MnB4 (Immm), +1.5% biaxial strain in the (001) plane, other dimensions held by OFR2 => density of states within about 0.2 eV of the Fermi energy 0.120 states/eV per atom, spin polarisation near the Fermi level -22.32 %, maximum local spin moment 0.634 μB
Mn3HgS4 (Pmm2), on the lattice of Cd3HgS4 by DFT-PBEsol => maximum local spin moment 4.382 μB
VAg3 intermetallic (Pm-3m) by DFT-PBEsol => density of states within about 0.2 eV of the Fermi energy 0.701 states/eV per atom, mean Fermi velocity ⟨vF⟩ 3.585 10⁵ m/s, spin polarisation near the Fermi level 30.65 %, maximum local spin moment 2.587 μB
TiFeSn intermetallic (P6_3/mmc) by DFT-PBEsol => formation energy per atom -0.25 eV per atom
UAsSe (I4/mmm) by DFT (LDA) => net magnetization 0.63 μB/atom; vs experiment: UAsSe (P4/nmm): saturation moment per atom 0.43 μB (4.2 K, spontaneous moment from easy-axis magnetisation)
In2GaAs3 (Immm) by DFT-PBEsol => formation energy per atom -0.04 eV per atom
SnCdAg2STe3 (Cm), Cm ordering, 50% unlike pairs by DFT (r2SCAN) => harmonic mean of the directional hole effective masses 0.204 m₀, E − E(Cm order, 67% unlike pairs) 0.557 meV per atom
beryllium zinc oxide (BeZnO2) (I-42d) by DD-r2SCANH => computed Eg (direct) 5.794 eV
palladium selenide (Pd6Se) (R-3m) by MVS (remark: doubtful: the average over energy may be far from the value at the Fermi level itself, and can even change the other way) => density of states within about 0.2 eV of the Fermi energy 0.833 states/eV per atom
lanthanum iridium cobalt oxide (LaIrCoO6) (P312) by BLYP => computed bandgap 0.00 eV
CdSbSe2I (C2/m) by SevenNet-0 (machine-learned potential) => volume 31.6 Å³ per atom
V3Se4Te2 (P3m1) by rev-vdW-DF2 => density of states within about 0.2 eV of the Fermi energy 0.604 states/eV per atom, spin polarisation near the Fermi level -29.08 %, maximum local spin moment 0.891 μB
C6H8B2O4 (P-1), (010)-plane biaxial strain: +1.2% by DFT (LDA) (remark: doubtful) => harmonic mean of the directional hole effective masses 1.713 m₀
Cu2CdSnTe4 (Pmm2) by PET-MAD-S 1.6 (machine-learned potential) => formation energy per atom -0.26 eV per atom
Co3Ti3Ge2Si (P-62m), -2% uniaxial strain parallel to [11-20] by DFT-PBEsol => volume 12.9 Å³ per atom
potassium sodium strontium chloride (KNaSr2Cl6) (R3) by DFT-PBEsol => average electron effective mass 0.43 m₀
Si4CSn3 (R3m) by DFT (r2SCAN) => density of states within about 0.2 eV of the Fermi energy 0.132 states/eV per atom
InGaP2 (P3m1), +1.5% biaxial strain in the (0001) plane, other dimensions held by DFT-PBEsol => average electron effective mass 0.07 m₀; vs experiment: InGaP2 (alloy, F-43m): electron mass 0.092 m_e (film, optically detected cyclotron resonance)
silver lanthanum yttrium sulfide (Ag2LaYS4) (I-4m2) by PET-MAD-S 1.6 (machine-learned potential) => volume 23.4 Å³ per atom
SbSeI (antimony selenoiodide) (Pnma), +2.25% biaxial strain in (001), no Poisson relaxation by HSE06@PBE => computed Eg (direct) 2.061 eV
ScCu2Co (P4/mmm) by DFT (LDA) => density of states within about 0.2 eV of the Fermi energy 0.214 states/eV per atom, mean Fermi velocity ⟨vF⟩ 3.477 10⁵ m/s
CI2Se4 (Pna2_1), at 2 GPa by DFT (LDA) => average electron effective mass 0.34 m₀
Sr3CaS4 (P4/mmm) by hybrid DFT (HSE06) => computed bandgap 3.37 eV
yttrium niobium oxide (Y3NbO7) (Cmcm), (001)-plane biaxial strain: +2.4% by evGW0@r2SCAN => computed Eg (direct) 5.240 eV